First-principles data

Compound & Symmetry & System & Theory & Remark & Result & experiment \\
\hline
Rb2Si2Se5 & C2/c & neutral Se vacancy (site 6 of 6), 36-atom cell & PBEsol & - & calculated widest gap near the Fermi level 2.308 eV; calculated gap between filled and empty levels 2.308 eV & - \\
MgSiO3 post-perovskite & Cmcm & - & vdW-DF-cx & - & calculated widest gap near the Fermi level 5.146 eV; calculated gap between filled and empty levels 5.146 eV & MgSiO3 (enstatite, Pbca): band gap 8.8 eV (300 K, normal-incidence specular reflectance) \\
Ba₂Ca₂PBiO & I4mm, no. 107 & Caᵢ×, supercell of 35 atoms & DD-r2SCANH & doubtful: a hybrid seldom loses a moment, so this one has probably kept a false state from its start & calculated widest gap near the Fermi level 0.854 eV; net spin moment of the cell 0.000 μB; largest spin moment on one atom 0.001 μB & - \\
h-BaTiO₃ & - & Sb_{Ti} (site 1 of 2), 1 out of 6 & HISS & - & calculated widest gap near the Fermi level 2.645 eV; calculated gap between filled and empty levels 1.597 eV; net spin moment of the cell 1 μB; largest spin moment on one atom 0.720 μB & undoped BaTiO3 (P4mm): band gap 3.23 eV \\
YCrO4F & C2/m & - & LC-ωPBE & - & calculated widest gap near the Fermi level 9.378 eV; calculated gap between filled and empty levels 9.378 eV & - \\
tetragonal perovskite SrHfO₃ & - & - & HSE06 & - & calculated widest gap near the Fermi level 5.638 eV; calculated gap between filled and empty levels 5.638 eV & SrHfO3 (cubic perovskite, Pm-3m): band gap 6.1 eV \\
TlSbP₂S₆ & P2₁, no. 4 & Se_{S} (site 4 of 6), 1 out of 24 & GW (G0W0 from r2SCAN) & - & calculated widest gap near the Fermi level 3.053 eV; calculated gap between filled and empty levels 3.053 eV & undoped TlSbP2S6 (P21): band gap 2.34 eV (powder, diffuse reflectance) \\
In₂Si₂O₇ & Fd3̄m, no. 227 & Cu_{Si}, 1 out of 8 & HSE06 & doubtful & calculated widest gap near the Fermi level 1.351 eV & - \\
HfZr₃S₄Se₄ & P3, no. 143 & As_{S} (next to 1 Hf and 2 Zr), 1 out of 12 & HSE06+D3(BJ) & - & calculated widest gap near the Fermi level 1.067 eV; calculated gap between filled and empty levels 0.000 eV & - \\
CuC2N3 & Cmcm & - & TPSSh & - & calculated widest gap near the Fermi level 2.983 eV; calculated gap between filled and empty levels 2.983 eV & - \\
HfPt₂S₃Se₃ & - & Te_{S} (site 2 of 3) in a sheet, 1 out of 9 & r²SCAN & - & calculated widest gap near the Fermi level 1.042 eV; calculated gap between filled and empty levels 1.042 eV & - \\
kesterite AgCuZnSnSe₄ & - & - & rev-vdW-DF2 & - & calculated widest gap near the Fermi level 0.362 eV; calculated gap between filled and empty levels 0.065 eV & AgCuZnSnSe4 (alloy, I-4): band gap 1.12 eV (film) \\